tetragonal C5HfNbTa3 in I4mm, (100)-plane biaxial strain: +1.5%, cell clamped out of plane; DFT (PBEsol); electronic density of states near the Fermi level (within about 0.2 eV): 0.316 states/eV per atom; strain energy E_s: 11.71 meV/atom; average in-plane stress (σ_xx + σ_yy)/2 (tensile > 0): 10.88 GPa
ZrO2 in P42/nmc; DFT (PBE); ε(0): 92.1 [measured: static permittivity = 26 (tetragonal, ceramic, 298 K, at 100 kHz)]
orthorhombic GeSb2SeTe3 in Imm2; DFT (r2SCAN); average volume per atom: 31.5 Å3/atom
Zr2S3Te in Pmn21; r2SCAN+rVV10; theoretical E_gap: 0.00 eV
orthorhombic Hf2O8TiZr in C222, (001)-plane biaxial strain: +1.5%, cell clamped out of plane; DFT (PBE); electron band mass: 0.95 m_e
In2Ga2AlN5 in C2221; DFT (PBE); lattice parameter a: 4.701 Å; length of lattice vector b: 23.74 Å; unit-cell parameter c: 4.701 Å; density: 5.902 g cm⁻³; avg. NN distance r_NN: 2.006 Å; shortest bond length from N to its first coordination sphere: 1.921 Å
YSc2GaN4 in P4/mmm, -1.5% biaxial strain in the (001) plane; PET-MAD-S 1.6 (machine-learned potential); strain energy E_s: 5.780 meV/atom; average in-plane stress (σ_xx + σ_yy)/2 (tensile > 0): -5.380 GPa
trigonal La2LuO6Y in P3m1; DFT (PBEsol); lowest zone-center optical phonon frequency (negative if imaginary): 66.80 1/cm
hexagonal Ga2NiO6Sn in P-6m2; DFT (PBEsol); average volume per atom: 11.1 Å3/atom
ferroelectric LiNbO3 in R3c, +2% uniaxial strain along [11-20]; HSE06@PBE; theoretical smallest direct gap: 5.379 eV [measured: unstrained LiNbO3 (R3c): smallest direct gap = 4.12 eV (optical absorption)]
W2MoS5Se in Cm, +1% uniaxial strain along [010]; DFT (PBE); theoretical smallest direct gap: 1.356 eV
tetragonal CoFeLa2Si2 in P-4m2, (100) biaxial strain, ε = -1%; DFT (PBE); unit-cell parameter c: 7.324 Å; density: 6.291 g cm⁻³; avg. NN distance r_NN: 2.550 Å; shortest bond length from La to its first coordination sphere: 3.024 Å; maximum first-shell La–neighbour separation r_max: 3.445 Å
spinel ZnGa2O4 in Fd-3m, +2.4% uniaxial strain along [111]; DFT (PBEsol); average volume per atom: 10.5 Å3/atom
LuGa2AlO6 in R3, R3 order with 54% unlike pairs; DFT (PBE); density: 6.881 g cm⁻³; avg. NN distance r_NN: 1.954 Å; lattice parameter a: 5.157 Å; unit-cell parameter c: 27.50 Å
orthorhombic Ba2O6TiZr in Pmm2, (010) biaxial strain, ε = -0.5%; vdW-DF-cx; electron band mass: 0.69 m_e
orthorhombic Al10CoTm3 in Pmmm; DFT (PBE); lattice parameter a: 3.914 Å; length of lattice vector b: 4.281 Å; unit-cell parameter c: 16.14 Å
Bi2Sb4Se6Te3, sheet; PBE+D3(BJ); m_h* (harmonic average over directions): 0.760 m_e
Bi2GaSbTe6, sheet, on the lattice of Bi2InSbTe6; HSE03; electron affinity χ: 4.42 eV
In3Ga3Al2As8 in P3m1; GFN1-xTB (tight binding) (remark: without LO-TO splitting); top zone-centre optical mode: 338 1/cm
bct tin in I4/mmm; DFT (PBEsol); electronic density of states near the Fermi level (within about 0.4 eV): 0.545 states/eV per atom
defect stannite zinc thiogallate; DFT (PBE); density: 3.653 g cm⁻³; avg. NN distance r_NN: 2.336 Å [measured: ZnGa2S4 (phase not stated): density = 3.8 g/cm³ (structure assignment uncertain)]
tetragonal NbO6Sr2Ti in P4/mmm, +4.5% shear deformation between [110] and [001]; DFT (PBE); electronic density of states near the Fermi level (within about 0.2 eV): 0.194 states/eV per atom
orthorhombic MgTe6Zn5 in Pmm2; DFT (PBEsol); lowest zone-center optical phonon frequency (negative if imaginary): 33.81 1/cm; one-third of the trace of the high-frequency dielectric tensor: 8.488; mean long-wavelength refractive index: 2.913
AsBi3Se3Te3, nanosheet; DFT (PBE); avg. NN distance r_NN: 2.856 Å; z_max − z_min of the atomic positions: 7.521 Å; lattice parameter a: 4.210 Å; length of lattice vector b: 7.332 Å; ⟨d⟩ from the As site to its 6 NNs: 2.966 Å
orthorhombic NbSi4Ti in F222, (010) biaxial strain, ε = -3.6%; DFT (PBE); average volume per atom: 13.6 Å3/atom
Zn3CdTe4 in P-43m; DFT (PBEsol); density: 5.814 g cm⁻³; avg. NN distance r_NN: 2.653 Å; lattice parameter a: 6.161 Å; ⟨d⟩ from the Zn site to its 4 NNs: 2.636 Å
hexagonal Co2In9K in P6/mmm, (10-10) biaxial strain, ε = +3%; MACE-MPA-0 (machine-learned potential); average volume per atom: 25.4 Å3/atom [measured: unstrained Co2In9K (P6/mmm): volume = 23.63 Å³/atom (293 K, diffraction)]
monoclinic AuLiNa6S4 in C2/m; DFT (PBE) (remark: without LO-TO splitting); top zone-centre optical mode: 490 1/cm
monoclinic Cd3Ni4Si3 in Pm, (100) biaxial strain, ε = +0.8%; DFT (PBEsol); electronic density of states near the Fermi level (within about 0.2 eV): 0.286 states/eV per atom; average in-plane stress (σ_xx + σ_yy)/2 (tensile > 0): 1.745 GPa
ZrTi2N3 in P-3m1; LDA (VWN); electronic density of states near the Fermi level (within about 0.2 eV): 0.371 states/eV per atom
trigonal AlIn2N4Y in P3m1, (0001) biaxial strain, ε = +1.5%; PET-OMAD-S (machine-learned potential); strain energy E_s: 4.250 meV/atom; average in-plane stress (σ_xx + σ_yy)/2 (tensile > 0): 3.007 GPa
monoclinic Pb3S5Sn2 in C2/m; PET-MAD-S 1.6 (machine-learned potential); average volume per atom: 26.0 Å3/atom